compound & space group & system & theory & remark & result & expt. \\
\hline
Cu₂BeSiS₄ & I-4 & temperature: 300 & Boltzmann equation in r²SCAN & - & average lattice thermal conductivity at 300 K (r2SCAN) 8 W/m-K; 300 K lattice thermal conductivity (LTC) in the lowest-κ direction from r2SCAN Boltzmann transport calculations 7.91 W/m-K; ratio of maximum to minimum directional lattice thermal conductivity at 300 K from the Boltzmann transport equation with the r2SCAN functional 1.04; average phonon broadening relative to mode frequency at 300 K from the BTE with the r2SCAN functional 1.9 %; Wigner coherence term as a fraction of the total lattice thermal conductivity at 300 K (r2SCAN, Boltzmann transport) 2 % & - \\
zircon-type NbBO₄ & - & - & r2SCAN & - & atomic volume 8.9 Å³ per atom & volume = 8.81 Å³/atom (diffraction) \\
PbGe5Te6 & P3m1 & - & r²SCAN+rVV10, an upper bound & - & energy gain from the polar distortion 15.0 meV per atom; polarisation reversal barrier 15.0 meV per atom & - \\
L-SbOF & - & - & r²SCAN+rVV10 & - & mass density 4.82 g/cm^3; energy above the convex hull of competing phases 34 meV per atom; atomisation energy per atom 4.09 eV atom⁻¹ & - \\
Zr3Cu3Sb4 & I-43d & - & r2SCAN & the magnetic order is undecided & maximum local moment m_max 0.05 Bohr magnetons; saturation magnetisation μ_0M_s 0.02 T; Fermi-level spin polarization magnitude 1 %; energy advantage of parallel spin alignment over the best alternative arrangement 0.0 meV per magnetic atom & - \\
CsCu2S2 & Pnnm & - & r²SCAN+rVV10 & - & magnetic moment per atom 0.00 μ_B/atom & - \\
PtCu₄Al₂ & C2/m & - & r2SCAN & - & bandwidth of hyperbolic dispersion 0.00 eV; CIELAB chroma C*ab 12; L* colour parameter 80; a* 9; color coordinate b* 9; minimum ħω_p over polarizations 6.09 eV & - \\
LaSbO₂Se & I4mm & - & r2SCAN & - & atomic volume 18.6 Å³ per atom & - \\
Cs3(NO3)I2 & P21/m & - & r²SCAN+rVV10 & - & theoretical direct gap Eg^dir 3.19 eV & - \\
Ti₇C₃O₅ & P3m1 & - & r²SCAN+rVV10 & the magnetic order is undecided & maximum local moment m_max 0.53 Bohr magnetons; saturation magnetisation μ_0M_s 0.06 T; Fermi-level spin polarization magnitude 26 %; energy advantage of parallel spin alignment over the best alternative arrangement 0.0 meV per magnetic atom & - \\
ordered Hg₀.₅Zn₀.₅As₂ & F222 & - & r²SCAN+rVV10 & - & magnetic moment per atom 0.00 μ_B/atom & - \\
KPb₂SbTe₄ & C2/m & - & a learned potential, harmonic, on a structure that the potential relaxed and DFT didn't & - & wavenumber of the lowest-lying q = 0 optical phonon computed with an ML potential (negative for an unstable mode) 24 cm⁻¹; ω_max(Γ) (MLIP, no LO-TO splitting) 146 cm⁻¹; minimum phonon frequency over cell-doubling q-points with a machine-learned interatomic potential (negative values denote imaginary frequencies) 17 cm⁻¹; wavenumber of the largest imaginary mode from a machine-learned force field (written as negative, 0 if absent) 0 cm⁻¹; maximum phonon frequency (machine-learning potential) 155 cm⁻¹; average phonon frequency from a machine-learning interatomic potential 81 cm⁻¹ & - \\
LuCu₂Si₂ & I4/mmm & - & r2SCAN & - & theoretical band-gap energy 0.00 eV & band gap = 0 eV (a metal, no gap) \\
Lu₂O₂Te & I4/mmm & - & r2SCAN & - & magnetic moment per atom 0.00 μ_B/atom & - \\
ZnGeAsP & P2 & - & a calculation of effective masses (r²SCAN on HSE06's structure, without spin-orbit coupling) & - & ⟨mh*⟩ 0.33 m_e; conduction-band density of states effective mass 0.25 m_e; effective electron mass mn* in the direction of lowest mass 0.13 m_e; electron effective mass in the heaviest direction 0.27 m_e; interband spacing to the next-higher band at the electron band edge 0.75 eV; hole DOS mass 0.40 m_e & - \\
HfIr3B & Pm-3m & - & r2SCAN & - & magnetic moment per atom 0.00 μ_B/atom & - \\